DFT results

* Ba2TiNbO6 [P4/mmm]: PBEsol crystal density 6.456 g/cc, mean nearest-neighbour (NN) spacing 2.174 Å, lattice parameter a 4.038 Å, unit-cell parameter c 8.066 Å, average distance from the Ba site to its 12 nearest neighbors 2.855 Å
* cubic Sb4Sc2Zn3 [P-43m, cubic], under an applied pressure of 1 GPa: HSE06 computed minimum vertical band gap 1.650 eV
* orthorhombic AsBGaSb [Pmm2, orthorhombic]: r2SCAN+rVV10 average DOS within approximately ±0.2 eV of the Fermi level 0.029 states/eV per atom
* L12 Pd3Ti: r2SCAN+rVV10 (remark: doubtful) average DOS within approximately ±0.2 eV of the Fermi level 0.310 states/eV per atom
* tetragonal Pb3S2Se [I4/mmm, tetragonal], +2.4% equibiaxial strain in (001), other strain components zero: PBE computed minimum vertical band gap 0.571 eV
* Mg3Cd3Zn2S8 [C2/m], at 1.5 GPa: vdW-DF-cx (remark: doubtful) electron band mass 0.27 m_e
* Zn2Ge2AsP3 [C2], at 1.5 GPa: PBEsol direction-averaged hole mass mh (harmonic mean) 0.179 m_e
* Mo2SSe3, nanosheet, biaxially strained in plane by +2.25%: PBEsol elastic strain energy 13.80 meV per atom, average in-plane stress σ2D (+ tensile, − compressive) 3.113 N/m
* orthorhombic GeSi [Imm2, orthorhombic], (010) plane strained biaxially by -0.5%: PBEsol computed minimum vertical band gap 0.268 eV
* BaSrTi2O6 [P4/mmm], +2.4% biaxial strain in the (100) plane: PBE computed minimum vertical band gap 1.993 eV; vs measured: BaSrTi2O6 (alloy, Pm-3m): smallest direct gap = 3.96 eV (film, optical transmittance)
* B2Te5 [I4/m]: PBE V/N 28.7 Å3/atom
* tetragonal MnP4 [I4/mmm, tetragonal], starting from the I4/mmm structure: r²SCAN (remark: not the ground state) net spin moment 0.50 Bohr magnetons per atom
* rhombohedral Mn2O6PbZr [R3, rhombohedral]: LDA max. atomic spin moment ms 4.398 μB
* ZrSi3O8 [C2]: r²SCAN computed minimum vertical band gap 5.846 eV
* orthorhombic PtSb4 [Ccce, orthorhombic]: PET-OMat-S (machine-learned potential) E_form -0.08 eV atom⁻¹
* PbSe2TeZr, nanosheet: LDA (remark: doubtful: so small a gap may close between the k-points) computed energy band gap 0.06 eV